First-principles data

When Li substituting for Sb in rhombohedral Sb (R-3m) (1 in 32) is calculated with r2SCAN, the lattice parameter a is 4.295 angstrom, the lattice parameter c is 11.78 angstrom, the average nearest-neighbor distance at the 6-coordinate dopant site is 3.137 angstrom and the atomic volume change ΔΩ/Ω_0 is -0.669 %. When Bi_P^0 in CaMg2PBi (P3m1, no. 156) (pure-element reservoirs, 45-atom supercell) is calculated with PBEsol, the E_f is 0.91 eV. We ran HSE06 on HfTl2Ga (Fmmm) and found that its V/N is 21.6 Å³/atom. When TlHgCl3 (Pnma, no. 62) is calculated with r2SCAN, the lattice parameter a is 9.255 angstrom, the b is 4.382 angstrom and the lattice parameter c is 14.07 angstrom. In the lab, TlHgCl3 (Pnma) shows a = 9.16, b = 4.355, c = 14.04 Å (powder X-ray diffraction, on the paper's own axes). We ran PBEsol on Pd6Bi5AsSb2 (P1) (close pair) and found that its lattice parameter a is 8.096 angstrom, its b is 8.018 angstrom, its lattice parameter c is 11.74 angstrom and its minimum distance between the two arsenic atoms is 3.206 angstrom. We ran HSE06+D3(BJ) on a 2D sheet of MoReS3Te (Pmn21, no. 31) (4-layer slab) (remark: doubtful) and found that its E_vac − E_F is 4.43 eV. We ran PET-MAD-S 1.6 (machine-learned potential) on Mg2Ir2Al (Immm, no. 71) and found that its min. optical phonon freq. at Γ (imag. as negative) is 77.99 cm-1. When a NiAgF2(11-20) slab (R-3m, no. 166) (7.3 Å thin film) is calculated with PBEsol (remark: doubtful), the near-Fermi-level density of states (DOS, window half-width ≈ 0.2 eV) is 0.368 states/eV per atom and the spin polarization near the Fermi level is -72.97 %. We ran r2SCAN on a thin film exposing the (0001) face of CrCo3 (slab thickness of about 8 Å) (remark: doubtful: the cells may be in different spin or electronic states, so their differences needn't come from the stated change) and found that its near-Fermi-level density of states (DOS, window half-width ≈ 0.2 eV) is 0.903 states/eV per atom, its spin polarization near the Fermi level is -39.99 % and its maximum site-projected spin moment is 2.663 μB. When RbCdInI6 (P312, no. 149) is calculated with r2SCAN, the conduction-band effective mass is 0.67 m0. When a neutral In vacancy (4-fold site) in MgCdIn4O8 (C2/m) (28-atom cell, from the pure elements) is calculated with MACE-MPA-0 (machine-learned potential), the E_f is 7.23 eV. We ran PBEsol on K2HfH6 (P-62m, no. 189) and found that its conduction-band effective mass is 1.28 m0. We ran LDA on a 2D sheet of H3CdSI3 (P1, no. 1) (4-layer slab) (remark: doubtful) and found that its ionization potential is 4.97 eV. When the (100) surface of Fr2MoOCl5 (I4mm) (14.5 Å film) is calculated with BEEF-vdW, the net spin moment is 0.11 Bohr magnetons per atom. When CsCN4O2 (P-1, no. 2) is calculated with SCAN+rVV10, the theoretical minimum direct band gap is 1.672 eV. We ran r2SCAN on Bi_Te (4-fold site) in Tl2SnTe5 (Fmmm, no. 69) (1 out of 20) and found that its lattice parameter a is 12.02 angstrom, its b is 12.11 angstrom, its lattice parameter c is 15.33 angstrom, its average nearest-neighbor distance at the 4-coordinate dopant site is 3.086 angstrom and its atomic volume change ΔΩ/Ω_0 is 0.381 %.